Simulation summary

When tetragonal strontium aluminum tantalate (#123) is calculated with SevenNet-0 (machine-learned potential), the volume is 12 A^3/atom. We ran Stillinger-Weber (force field) on rhombohedral CdZn3S2Se2 (#160) (ε_biax = +2.4% in the (11-20) plane) and found that its volume is 23 A^3/atom. When Ta3Al3C5 (P63/mmc) is calculated with PET-MAD-S 1.6 (machine-learned potential), the elastic stiffness coefficient c44 is 175.8 GPa, the ν_H is 0.222, the aggregate compressional wave velocity V_P is 6.534 km s⁻¹, the shear sound speed (polycrystalline) is 3.907 km s⁻¹ and the Debye temperature (elastic) is 575.9 K. When hexagonal tungsten disulfide (#194) (uniaxial strain ∥ [1-100]: +4.5%) is calculated with GFN1-xTB (tight binding), the volume is 18 A^3/atom. In experiments on unstrained WS2 (P63/mmc), the volume is 17.68 Å³/atom (diffraction). We ran PBE+U on Gd3ReO7 (Cmcm) and found that its net magnetic moment μ is 2.1 Bohr magnetons per atom. When 1T-hafnium diselenide ([11-20], [0001] shear strain component = +1.2%) is calculated with PBE+D3(BJ), the theoretical E_g^dir is 1.357 eV. Measurements on unstrained HfSe2 (1T, P-3m1) find a smallest direct gap of 2.02 eV (reflectivity). We ran PBE+D3(BJ) on tetragonal KLiHI (#99) (ε_biax = +3% in the (100) plane) and found that its average electron effective mass is 0.62 m₀. When rutile tin dioxide (#136) is calculated with WC (remark: doubtful: the gap is so narrow that the bands may be inverted), the average electron effective mass is 0.13 m₀. Experiment gives SnO2 (P42/mnm) an electron mass of 0.3 m_e (density-of-states). When trigonal ZrTaW4N6 (#156) (ε_biax = +1.5% in the (0001) plane, all other strains zero) is calculated with PBE, the DOS within ~0.4 eV of E_F is 0.443 states/eV per atom. We ran HSE06 on infinite-layer CaCoO2 (#123) and found that its largest local magnetic moment (spin contribution) is 2.422 Bohr magnetons. When Co4AlSiO8 (F-43m) (+2.4% uniaxial strain along [111]) is calculated with PET-OMat-S (machine-learned potential), the volume is 10 A^3/atom. We ran LDA on orthorhombic Sc2YN3 (#71) and found that its lowest optical phonon frequency at Γ (imaginary shown as negative) is 158.1 cm-1. When trigonal In2AlP2As (#156) is calculated with PET-OMat-S (machine-learned potential), the K_0 is 60 GPa. When tetragonal MnFePdNi5 (#123) is calculated with WC (remark: doubtful), the DOS within ~0.2 eV of E_F is 0.695 states/eV per atom and the electron spin polarization in an energy window around E_F is -36.26 %. When trigonal Y2Ge2Te5 (#164) is calculated with rVV10, the density is 5.508 g/cm^3, the average nearest-neighbor distance ⟨d_NN⟩ is 3.032 angstrom, the unit-cell edge length a is 4.365 angstrom, the cell parameter along the c axis is 17.56 angstrom and the average of the 6 shortest interatomic distances from the Y site is 3.122 angstrom. When monoclinic ordered Sn0.375Ge0.625 (#6) (ε_biax = -0.5% in the (001) plane) is calculated with PBEsol, the DOS within ~0.2 eV of E_F is 0.119 states/eV per atom, the strain-induced change in total energy is 0.573 meV atom⁻¹ and the average in-plane stress (σ_xx + σ_yy)/2 (tensile > 0) is -0.558 GPa.